DFT results

[r²SCAN] CuMn₃Li₂P₃ [P4/nmm]: energy of formation = -0.63 eV per atom
[LAK] SrNaP [P6₃/mmc]: energy of formation = -0.88 eV per atom
[r2SCAN+U] VLi₆Cl₈ Suzuki phase: calculated least direct gap = 3.44 eV
[HSE] Ba2Ca2As2O [I4/mmm]: calculated band gap = 1.09 eV
[r²SCAN] Be₂MgAs₂ [P3̄m1]: volume = 15.9 Å³ per atom
[r²SCAN] PdCuSr₂O₄ [P2₁/m]: largest atomic moment = 0.51 μB, magnetisation = 0.00 T, lead of parallel spins over the best other order = -102 meV per magnetic atom
[r²SCAN] Pt₂BaO₄ [P1̄]: density = 9.75 g/cm³, energy above competing phases = -35 meV/atom, cohesive energy = 4.96 eV/atom, states at Fermi level = 0.32 per eV per atom
[r2SCAN+U] VMnKO₄ [P2₁/c]: volume = 16.3 Å³ per atom [expt.: volume = 14.10 Å³/atom (293 K, diffraction)]
[r2SCAN+U] ReMnBr₂Cl₄ [C2]: density = 4.11 g/cm³, energy above competing phases = -21 meV/atom
[G0W0 with the Bethe-Salpeter equation (from r2SCAN)] CsH [Cmcm]: calculated optical gap by G0W0 and the Bethe-Salpeter equation = 4.14 eV, energy of the lowest direct exciton by G0W0 and the Bethe-Salpeter equation = 4.21 eV, calculated binding energy of the exciton that the optical gap counts = 0.52 eV [expt.: CsH (Fm-3m): band gap = 4.4 eV (at zero pressure)]
[r²SCAN] Cs2WSe4 [Fd-3m]: volume = 41.4 Å³ per atom
[r²SCAN] Rb₂SiF₆ [Fm3̄m]: volume = 16.5 Å³ per atom
[r2SCAN+rVV10] Be₄CsAsP₂ [P4/mmm]: net moment = 0.00 μB per atom
[r²SCAN] AgLi [Pmmn]: net moment = 0.00 μB per atom
[r²SCAN] FeCuS₂ [Cm]: volume = 18.1 Å³ per atom [expt.: FeCuS2 (I-42d): volume = 18.22 Å³/atom (diffraction)]
[GGA-PBE] Pd₈RhSc [Amm2]: density = 10.69 g/cm³, energy above competing phases = 29 meV/atom, cohesive energy = 4.26 eV/atom, states at Fermi level = 1.30 per eV per atom